| crystal | space group | case | method | remark | result | experiment |
|---|---|---|---|---|---|---|
| monoclinic AlBN₂ | P2₁/m | - | v2-sregTM | - | density of states within about 0.2 eV of the Fermi energy 0.172 states/eV per atom | - |
| tetragonal Co₃Ni₂ | P4/mmm | +2.25% isotropic strain within the (110) plane | vdW-DF-cx | - | density of states within about 0.2 eV of the Fermi energy 1.130 states/eV per atom; near-EF spin polarization -73.08 %; largest single-site spin moment (m_max) 1.683 Bohr magnetons | - |
| UAsS | I4/mmm | - | N12 | - | density of states within about 0.2 eV of the Fermi energy 1.573 states/eV per atom; near-EF spin polarization 82.51 %; largest single-site spin moment (m_max) 2.191 Bohr magnetons | UAsS (P4/nmm): ordered moment = 1.24 μB (for U, 4 K, neutron powder diffraction) |
| tetragonal Pd₄Cu₃Ge | I4/mmm | - | GGA-PBEsol | - | density of states within about 0.2 eV of the Fermi energy 0.323 states/eV per atom | - |
| tetragonal LiAg₂BiSe₄ | I-4 | - | DFT-LDA | - | density of states within about 0.2 eV of the Fermi energy 0.331 states/eV per atom | - |
| hexagonal LaCdGa | P6₃/mmc | - | HISS | - | density of states within about 0.2 eV of the Fermi energy 0.365 states/eV per atom | - |
| Ti2NbS3Te3 | P3m1 | - | rev-vdW-DF2 | doubtful | density of states within about 0.2 eV of the Fermi energy 0.682 states/eV per atom | - |
| hexagonal SrAgSb | P-6m2 | - | PBEsol+D3(BJ) | - | density of states within about 0.2 eV of the Fermi energy 0.160 states/eV per atom | - |
| monoclinic triiron tetraselenide | C2/m | - | GGA-PBEsol | - | density of states within about 0.2 eV of the Fermi energy 0.894 states/eV per atom; near-EF spin polarization -20.46 %; largest single-site spin moment (m_max) 1.169 Bohr magnetons | ordered moment = 2.89 μB (monoclinic Cr3S4 type, powder, for Fe, 4.2 K, neutron diffraction) |
| trigonal In₃BN₂P₂ | P3m1 | under biaxial strain of -3.6% in the (0001) plane, other dimensions fixed | HSE06 hybrid DFT | - | density of states within about 0.2 eV of the Fermi energy 0.066 states/eV per atom | - |
| C15 PuPt₂ | - | - | HISS | - | density of states within about 0.2 eV of the Fermi energy 0.716 states/eV per atom; near-EF spin polarization 64.98 %; largest single-site spin moment (m_max) 5.024 Bohr magnetons | - |
| monoclinic PdNb₂S₆ | C2/m | - | rev-vdW-DF2 | - | density of states within about 0.2 eV of the Fermi energy 0.169 states/eV per atom | - |
| hexagonal Ti₄C₂AsSe | P-6m2 | - | PBEsol+SOC | - | density of states within about 0.2 eV of the Fermi energy 0.460 states/eV per atom | - |
| IrRh6In | P4/mmm | +3% uniaxial strain along [001] | rev-vdW-DF2 | - | density of states within about 0.2 eV of the Fermi energy 0.938 states/eV per atom | - |
| tetragonal LiCo₂SbSe₄ | I-42m | -0.5% isotropic strain within the (001) plane | r2SCAN meta-GGA | - | density of states within about 0.2 eV of the Fermi energy 0.816 states/eV per atom; strain energy Es 0.157 meV atom⁻¹; half-trace of the in-plane stress tensor (compression negative) -0.237 GPa | - |
| Au3AsS4 | I-42m | - | r2SCAN meta-GGA | - | density of states within about 0.2 eV of the Fermi energy 0.096 states/eV per atom | - |